Calculated properties

| Compound | Space group | Theory | Shear modulus μ [GPa] | Modulus of elasticity in tension [GPa] | lab value |
|---|---|---|---|---|---|
| TiCuAl₂ | P4/mmm, no. 123 | r2SCAN | 83 | 205 | - |
| Sm₂Pt₂In | P4/mbm, no. 127 | r2SCAN | 37 | 98 | - |
| Li₂TaO₃ | Immm, no. 71 | r2SCAN | 107 | 262 | - |
| MgSnI₄ | Imma, no. 74 | r2SCAN | 7 | 18 | - |
| V₂O₅ | P4₂/m, no. 84 | r2SCAN+U+rVV10 | 53 | 131 | - |
| Hf₂TeSe₃ | P3̄m1, no. 164 | r2SCAN+rVV10 | 23 | 55 | - |
| Fe3Ni6H8 | C2/m | r2SCAN | 43 | 109 | - |
| Mg₃ZnSc₈Se₁₆ | R3m, no. 160 | r2SCAN+rVV10 | 24 | 65 | - |
| YIn2(PO4)3 | Imma | r2SCAN | 65 | 172 | - |
| HfSnO4 | Pmmm | r2SCAN | 103 | 266 | - |
| ScZrBi₂ | R3̄m, no. 166 | r2SCAN+rVV10 | 38 | 98 | - |
| TiPt₂Zn | Pmmn, no. 59 | r2SCAN | 73 | 197 | - |
| Ho₂O₃ | C2/m, no. 12 | r2SCAN | 74 | 193 | Ho2O3 (Ia-3): Young's modulus = 175 GPa (powder, sonic resonance); Ho2O3 (Mn2O3 type, Ia-3): shear modulus = 65.64 GPa (polycrystal, 298 K, resonance) |
| LiTaO₂ | P6₃/mmc, no. 194 | r2SCAN | 94 | 237 | - |
| ZrSiSb | I4/mmm, no. 139 | r2SCAN | 78 | 189 | - |
| MgZnAlO₂(BO₃) | Pbam, no. 55 | r2SCAN | 90 | 233 | - |
| La₄IrCd₆Sn₆ | Im3̄m, no. 229 | PBEsol | 44 | 111 | - |
| Sc₆UO₁₂ | R3̄, no. 148 | r2SCAN | 71 | 188 | - |
| Ni23OsSi8 | P4/mmm | r2SCAN | 119 | 306 | - |
| Na₄Cu₆Mg₂As₄SeS₁₂ | I4̄2m, no. 121 | r2SCAN | 12 | 33 | - |
| Sr₂LaO₃ | I4/mmm, no. 139 | r2SCAN+rVV10 | 62 | 158 | - |
| CoN2 | Pnnm | r2SCAN | 211 | 503 | - |
| BiTa₆O₁₀(AsO₄)₅ | P1, no. 1 | r2SCAN+rVV10 | 54 | 134 | - |
| Rb₄Nb₉O₁₆ | Cm, no. 8 | r2SCAN | 62 | 157 | - |